Simulation summary

Calculations on strontium tin telluride (SrSn₂Te₃) in C2/m with r2SCAN yield a computed minimum direct band gap of 0.897 eV. With HISS, we obtain for the (11-20) ordered Cd₀.₂₅Zn₀.₇₅Te surface in R3m (10.9 Å film) a computed minimum direct band gap of 2.716 eV. With HSE06+D3, we obtain for As₂Se₃ in P-3m1 a computed minimum direct band gap of 1.017 eV and a hole effective mass (harmonic mean over directions) of 0.418 m0. When As2Se3 (phase not stated) is measured, the smallest direct gap is 2.2 eV (single crystal, optical absorption and photoconduction). With PBEsol, we obtain for the (110) Cd₂OSe surface in Cmc2₁ (7.2 Å film) (remark: doubtful: the cells may differ in a second way, such as a distortion that only some of them made, so their differences needn't come from the stated change) a computed minimum direct band gap of 1.206 eV. Calculations on the (110) AgHS surface in Ama2 (8.6 Å film) with HSE06 yield a computed minimum direct band gap of 2.869 eV. Calculations on a freestanding sheet of calcium bismuth oxide (CaBi₂O₄) in R-3m (2 layers) with LDA (VWN) yield a computed minimum direct band gap of 2.651 eV. Calculations on the (010) CdSr₂TeO₆ surface in C2/m (11.5 Å film) with mBEEF yield a computed minimum direct band gap of 1.836 eV. Experimentally, bulk CdSr2TeO6 (P21/c) has a band gap of 3.8 eV (powder, diffuse reflectance). With r2SCAN+SOC, we obtain for the (010) ordered Sc₀.₅Ga₀.₂₅Al₀.₂₅N surface in C2/m (7.7 Å film) a computed minimum direct band gap of 1.402 eV.